* monoclinic ScInS3 in P2_1/m, +0.75% strain applied along the [010] axis: DD-RSH-CAM calculated smallest direct gap 3.445 eV
* β-cristobalite SiO2 in I-42d, biaxially strained by +4.5% in the (110) plane, cell otherwise fixed: r2SCAN meta-GGA calculated smallest direct gap 6.114 eV [observed: unstrained SiO2 (P42/mnm): optical gap 8.75 eV (single crystal, 290 K, optical absorption threshold)]
* LaCu2BiO2Se2 in P4mm: LC-ωPBE calculated smallest direct gap 5.500 eV
* AgCd2AlTe4 in I-42m, at 6 GPa: r2SCAN meta-GGA calculated smallest direct gap 1.796 eV
* triclinic ordered GaSe0.75S1.25 in P1, -1.2% isotropic strain within the (001) plane: HSE06 hybrid DFT calculated smallest direct gap 1.967 eV
* tetragonal CsNaCaH4 in I4mm: mTASK calculated smallest direct gap 6.739 eV
* orthorhombic ordered Mg0.4Zn0.6S in Imm2: RS-DDH calculated smallest direct gap 4.145 eV
* Ga5P2As2Sb in R3m, +1% biaxial strain in the (10-10) plane: PBEsol0+SOC calculated smallest direct gap 0.891 eV, energy relative to the unstrained cell 2.361 meV/atom, mean in-plane stress, positive in tension 1.662 GPa
* orthorhombic Ca3VN3 in Cmcm: DFT (PBEsol) calculated smallest direct gap 1.016 eV
* tetragonal BaAl2S4 in I422: HSE06 hybrid DFT calculated smallest direct gap 4.953 eV [observed: BaAl2S4 (cubic, Pa-3): band gap 4.1 eV]
* cubic Ba2ScVO6 in Fm-3m: HSE06 hybrid DFT calculated smallest direct gap 2.805 eV
* orthorhombic BaCaCdS3 in Cmcm: TASK calculated smallest direct gap 3.749 eV
* hexagonal KAuBr2 in P6_3/mmc: HISS+SOC calculated smallest direct gap 4.720 eV, hole mass (harmonic mean over directions) 1.669 m_e, shear modulus (Hill average) 1.53 GPa, Young's modulus (Hill average) 4.34 GPa, elastic constant C11 9.52 GPa, elastic constant C12 5.94 GPa
* monoclinic Ca3Al2As4 in C2/c, -1.2% isotropic strain within the (010) plane: r2SCAN meta-GGA calculated smallest direct gap 1.386 eV
* rhombohedral Ga3Al4Sb7 in R3m: OFR2 calculated smallest direct gap 0.594 eV
* Be5SSe4 in R3m: DD-RSH-CAM calculated smallest direct gap 5.249 eV
* monoclinic Ba2Sr2AsSbI2 in P2/m: DD-RSH-CAM calculated smallest direct gap 1.984 eV
* tetragonal Ag2ZnPbS4 in I-4, biaxially strained by -1.5% in the (001) plane, cell otherwise fixed: r2SCAN meta-GGA (remark: doubtful: the gap is so narrow that the bands may be crossed or inverted) calculated smallest direct gap 0.057 eV
* Ba5Bi2OTe in P4/mmm: AK13 calculated smallest direct gap 1.619 eV
* TaPtAl in F-43m: HSE06 hybrid DFT calculated smallest direct gap 0.904 eV
* trigonal Pb3Sn3S4Se2 in P3m1, +1% strain applied along the [0001] axis: B3PW91 calculated smallest direct gap 0.926 eV
* monoclinic ScAg3As2O8 in C2/m, under uniaxial strain of +3% in the [010] direction, other dimensions fixed: r2SCAN meta-GGA calculated smallest direct gap 1.677 eV
* monoclinic ordered Sc0.25Al0.75N in Pm: EV93 calculated smallest direct gap 4.110 eV
* monoclinic Sc2S3 in C2/c: r2SCAN meta-GGA calculated smallest direct gap 1.464 eV [observed: Sc2S3 (Fddd): band gap 2.53 eV (powder, diffuse reflection spectroscopy)]